First-principles data

Crystal, Symmetry, expt., Functional, Atomic volume [Å³ per atom]
Ag11 O36 V12, C2, -, r2SCAN, 14.5
Ag1 Se4 Ta28 Te4, P-42m, -, r²SCAN+rVV10, 19.8
Pt1 Sn1 U1, F-43m, volume = 24.14 Å³/atom (diffraction), r²SCAN+rVV10, 24.4
NaBiSe2, Fd-3m, -, r²SCAN+rVV10, 26.3
Cs4ZrTiAs4, I-4, -, r2SCAN, 36.2
Gd2Ge2O7, Fd-3m, Gd2Ge2O7 (P1): volume = 13.02 Å³/atom (diffraction), r2SCAN, 11.4
Ta28HgTe4Se4, P4mm, -, r²SCAN+rVV10, 20.8
Al1 Ga1 O3, R-3, -, r2SCAN, 9.1
Cl7 Rb1 Ti6, P3, -, r²SCAN+rVV10, 22.0
Hf1 K8 Nb7 O24, R3m, -, r2SCAN, 13.1
Al3 Ge1 P2, I-4m2, -, PBEsol, 21.4
Hf2 O12 Pb1 Sc4, P-1, -, r2SCAN, 11.8
ordered In₂Se₂.₅S₀.₅, Imm2, -, r2SCAN, 26.5
AgMg8Ni15O24, Cm, -, r²SCAN+U, 9.3
Cs5La2Th10Ga30, P6/mmm, -, r²SCAN+rVV10, 28.5
MgC2, P42/mnm, -, r²SCAN+rVV10, 12.6
N6 Na1 P1 Si2 Sr2, P2₁/c, -, r2SCAN, 13.3
ordered Sc₀.₂₅Ga₀.₇₅N, Cm, -, r2SCAN, 12.1
Ag4 As1 Au4, I4/mmm, -, r2SCAN, 17.6
Li1 P3, P2₁/m, -, r²SCAN+rVV10, 20.1
Nb3 S4, P6₃/m, -, r²SCAN+rVV10, 19.3
CuTa12Mo11O48, Cmmm, -, r²SCAN+U, 11.9
K2MgO2, Ibam, -, HSE06, 17.0
Ag3 Cr1 F6, R-3c, -, r2SCAN, 14.5